First-principles data

compound & space group & lab value & method & remark & formation energy [eV per atom] \\
\hline
monoclinic ordered Cs$_{0.5}$Rb$_{0.5}$InO & Cm, monoclinic & - & MACE-MPA-0 (machine-learned potential) & - & -1.1 \\
SrPd2SiAs & I4mm & - & r²SCAN & - & -0.8 \\
monoclinic Cu$_{3}$Ag$_{2}$ & C2/m, monoclinic & - & r²SCAN & - & 0.1 \\
AuCuIn2Te4 & I-4 & - & GGA-PBEsol & - & -0.2 \\
cubic sodium hexafluoroniobate & Fm-3m, cubic & - & HSE & - & -3.3 \\
monoclinic ordered Hg$_{0.5}$Zn$_{0.5}$Se$_{0.75}$Te$_{0.25}$ & C2, monoclinic & - & vdW-DF & - & -0.5 \\
tetragonal ScSbS & P4/nmm, tetragonal & - & r²SCAN & - & -1.4 \\
monoclinic ordered LaZnAs$_{0.5}$P$_{0.5}$ & C2/m, monoclinic & - & r2SCAN+SOC & doubtful: it includes the strain energy of another functional's geometry & -1.0 \\
tetragonal MoSnO$_{4}$ & I4$_{1}$md, tetragonal & - & r²SCAN & not the ground state & -1.9 \\
tetragonal Cu$_{2}$Ni$_{3}$W & P4/mmm, tetragonal & - & AM05 & - & 0.0 \\
orthorhombic YSc$_{2}$N$_{3}$ & Cmcm, orthorhombic & - & HSE & - & -1.9 \\
monoclinic CuAcF$_{6}$ & C2/m, monoclinic & - & SevenNet-0 (machine-learned potential) & - & -2.8 \\
rhombohedral In$_{2}$Ni$_{3}$Te$_{2}$ & R-3m, rhombohedral & - & r²SCAN & - & -0.1 \\
orthorhombic disilicon dinitride oxide & Cmc2$_{1}$, orthorhombic & formation enthalpy = -888 kJ/mol (powder, 298.15 K, Knudsen-cell mass spectrometry) & LDA & - & -1.9 \\
cubic Ag$_{5}$La & F-43m, cubic & - & vdW-DF & - & -0.2 \\
rhombohedral Au$_{3}$C & R-3m, rhombohedral & - & MS-B86bl & - & 0.8 \\